formula & space group & system & functional & remark & volume [Å³/atom] & expt. \\
\hline
Zn4SSeTe2 & Pm & at 1.5 GPa & DFT (PBE) & - & 25 & - \\
Fe3Co2Ni & P4/mmm, tetragonal & -1.2% biaxial strain parallel to (001) & DFT (PBEsol) & - & 11 & - \\
MgSn4O5 & P63mc, hexagonal & - & SevenNet-l3i5 (machine-learned potential) & doubtful: it relaxed to a cell whose proportions differ from the given one's by over 8% & 21 & - \\
wurtzite MgO & - & ε_[1-100] = -2.4%, uniaxial & MACE-MPA-0+D3(BJ) (machine-learned potential) & - & 12 & unstrained MgO (Fm-3m): volume = 9.34 Å³/atom (300 K, diffraction) \\
Nd2Ni9B6 & P6/mmm & - & DFT (PBE) & - & 12 & - \\
TiV2NbSi4 & Pmm2 & - & WC & - & 14 & - \\
ZrGe2SiO8 & C2, monoclinic & +1.5% biaxial strain parallel to (001) & DFT (PBEsol) & - & 17 & - \\
GaS & P-6m2 & - & revPBE+D3 & - & 22 & GaS (P63/mmc): volume = 21.57 Å³/atom (diffraction) \\
CdZnTe2 & Cm & +1.5% biaxial strain in the (001) plane & MACE-MPA-0+D3(BJ) (machine-learned potential) & - & 32 & - \\
Ti5CoSb2 & I4/mcm, tetragonal & - & DFT (PBE) & - & 17 & - \\
Ru4Pt2NiAl7 & P4mm, tetragonal & ε_[110] = +2.4%, uniaxial & MACE-MPA-0 (machine-learned potential) & - & 14 & - \\
CdZnW2O8 & P2 & -2% biaxial strain in the (001) plane & MACE-MPA-0 (machine-learned potential) & - & 12 & - \\
Ir3AlPb2I2 & Imm2, orthorhombic & - & DFT-LDA & - & 23 & - \\
Al4SbAs3 & P-43m, cubic & +1.5% biaxial strain parallel to (001) & DFT (PBE) & - & 26 & - \\
Li4AgInSn2 & R-3m, rhombohedral & ε_[11-20] = +0.75%, uniaxial & DFT (PBE) & - & 19 & - \\
Pb3ZrTi2O9 & Pmm2, orthorhombic & +1.5% biaxial strain parallel to (100) & PET-OMat-S+D3(BJ) (machine-learned potential) & - & 14 & - \\
Co2ZrSi6 & P-3m1, trigonal & - & DFT (PBEsol) & - & 14 & - \\
MoP & P-6m2 & -0.8% uniaxial strain along [0001] & optB88-vdW & - & 15 & unstrained MoP (P-6m2): volume = 14.35 Å³/atom (diffraction) \\
In2Ga8As5Sb5 & Cm, monoclinic & -1% biaxial strain parallel to (001) & PET-OMat-S (machine-learned potential) & - & 28 & - \\
BaHfZn2 & P4/mmm, tetragonal & ε_[110] = +2%, uniaxial & DFT (PBE) & - & 25 & - \\
CsCuCl2 & Cmcm, orthorhombic & - & PET-MAD-S 1.6 (machine-learned potential) & - & 27 & - \\
Ge5Si7 & P3m1, trigonal & - & DFT (PBEsol) & - & 21 & - \\
CdCePd & P-62m, hexagonal & - & DFT (PBEsol) & - & 22 & - \\
Pb2CrMoO8 & I-4m2 & - & r2SCAN meta-GGA & doubtful & 16 & - \\